compound  space group  case  functional  remark  result  measured
MoBaO$_{4}$  I4$_{1}$/amd  -  PBEsol  -  birefringence Δn (n$_{e}$ − n$_{o}$) 0.133  -
Al$_{7}$CdLa$_{2}$  P4mm  -  LDA  -  V/N 20.6 Å^3/atom  -
SrPt2Al9  P6/mmm  on the lattice of SrCo2Al9  HSE06  -  density of electronic states g(E) within roughly 0.4 eV on either side of the Fermi level 0.266 states/eV per atom  -
MgPb2Sn2Se5  R3m  on the lattice of MgCd2Sn2Se5  r2SCAN  -  ⟨d$_{NN}$⟩ 2.864 angstrom; average Pb-site bond length (6 nearest neighbors) 2.972 angstrom  -
WHfSe$_{2}$Te$_{2}$  P$\bar{6}$m2  -  BEEF-vdW  -  density of electronic states g(E) within roughly 0.2 eV on either side of the Fermi level 0.410 states/eV per atom  -
W$_{2}$TaN$_{3}$  P4/mmm  -  MS1  -  density of electronic states g(E) within roughly 0.2 eV on either side of the Fermi level 0.220 states/eV per atom  -
PtN$_{2}$O$_{2}$  R$\bar{3}$m  -  r2SCAN+D3(BJ)  doubtful  orientationally averaged effective hole mass (harmonic average) 3.856 m₀  -
GeAsSe  Pnna  ε$_{biax}$ = +3% in the (001) plane  r2SCAN+D3(BJ)  without LO-TO splitting  highest optical phonon frequency at Γ 311 cm^-1  -
Cd$_{2}$OSe  I$\bar{4}$2d  -  PBEsol  without LO-TO splitting  highest optical phonon frequency at Γ 420 cm^-1  -
InPO4  F-43m  -  B3LYP  -  lowest ω$_{opt}$(Γ) (< 0 if imaginary) -113.9 cm^-1  -
Sn$_{3}$CuAu$_{4}$  Pmm2  -  HSE06  -  density of electronic states g(E) within roughly 0.2 eV on either side of the Fermi level 0.332 states/eV per atom  -
KRhF6  R-3  at 20 GPa  HSE06  -  magnetic moment 0.25 Bohr magnetons per atom  -
AlMgBa  I4/mmm  under uniaxial strain of -1% in the [110] direction  r2SCAN+SOC  -  density of electronic states g(E) within roughly 0.2 eV on either side of the Fermi level 0.628 states/eV per atom; strain energy E$_{s}$ 0.440 meV atom⁻¹; stress along the uniaxial loading direction (positive for tension) -0.478 GPa  -
Ba2IrZnO6  Fm-3m  -2% biaxial strain in the (001) plane  r2SCAN  not the ground state  mass density 7.992 g/cm3; ⟨d$_{NN}$⟩ 2.119 angstrom; minimum distance from O to its nearest neighbors 1.929 angstrom; maximum first-shell bond length around oxygen 2.202 angstrom; lattice strain perpendicular to the (001) planes 2.458 %  -
MgZr3  Pmm2  -  MS1  -  V/N 22.9 Å^3/atom  -
MoZn$_{3}$N$_{4}$  I$\bar{4}$2m  -  PET-OMat-S (machine-learned potential)  -  lowest ω$_{opt}$(Γ) (< 0 if imaginary) 141.7 cm^-1  -
AgNO$_{3}$  R3c  -  PBEsol  -  cell parameter a 5.091 angstrom; unit-cell parameter c 16.98 angstrom; mass density 4.440 g/cm3; ⟨d$_{NN}$⟩ 1.496 angstrom; minimum pair distance r$_{min}$ around Ag sites 2.404 angstrom  a = 5.16, c = 16.58 Å (diffraction structure determination); AgNO3 (orthorhombic, Pbca): density = 4.35 g/cm³
Pt$_{3}$CoFe$_{2}$  P2/m  -  r2SCAN+rVV10  -  magnetic moment 1.62 Bohr magnetons per atom  -
ThRb$_{2}$Cl$_{4}$IBr  Cm  -  PBEsol+SOC  -  theoretical energy band gap 3.67 eV  -
Y2CBr2  R-3m  -  LDA  without LO-TO splitting  highest optical phonon frequency at Γ 515 cm^-1  -
AlZn$_{2}$NO$_{2}$  Cmc2$_{1}$  -  r2SCAN  -  heat of formation -1.69 eV atom⁻¹  -
ZrNb$_{4}$S$_{9}$Te  P3m1  -  r2SCAN+D3(BJ)  -  heat of formation -1.27 eV atom⁻¹  -
Al$_{2}$CuNaSe$_{4}$  I$\bar{4}$  -  LC-ωPBE  without LO-TO splitting  highest optical phonon frequency at Γ 389 cm^-1  -
Mo$_{3}$Se$_{4}$Te$_{2}$  P$\bar{3}$m1  -  PBEsol  -  density of electronic states g(E) within roughly 0.2 eV on either side of the Fermi level 0.333 states/eV per atom  -
V2Cr3  I4/mmm  +1% biaxial strain in the (110) plane  r2SCAN+rVV10  -  density of electronic states g(E) within roughly 0.2 eV on either side of the Fermi level 0.646 states/eV per atom; strain energy E$_{s}$ 2.540 meV atom⁻¹; average in-plane stress (tensile positive) 3.238 GPa  -
CuNi  I4$_{1}$/amd  -  r2SCAN  -  bulk resistivity × MFP, basal plane 11.73 10⁻¹⁶ Ω m²; out-of-plane (c-axis) ρλ product 11.53 10⁻¹⁶ Ω m²  -
Ni$_{5}$Co  P$\bar{6}$2m  -  r2SCAN  -  bulk elastic modulus 225 GPa  -
MnTe  Cmc2$_{1}$  ε$_{biax}$ = -1.2% in the (100) plane  LDA  -  magnetic moment 0.00 Bohr magnetons per atom  -
2H-CuYO$_{2}$  P6$_{3}$/mmc  -  r2SCAN  -  V/N 15.3 Å^3/atom  -
Al$_{2}$AgO$_{3}$Br  Cm  -  PBEsol  -  V/N 14.9 Å^3/atom  -
CuPt-type In$_{0.5}$Al$_{0.5}$P  -  -  HSE06  -  theoretical energy band gap 2.06 eV  In0.5Al0.5P (zincblende random alloy, F-43m): smallest direct gap = 2.6 eV (film, low-temperature optical absorption)
In$_{6}$As$_{5}$Sb  P$\bar{4}$m2  -  B3PW91  -  theoretical energy band gap 0.33 eV  -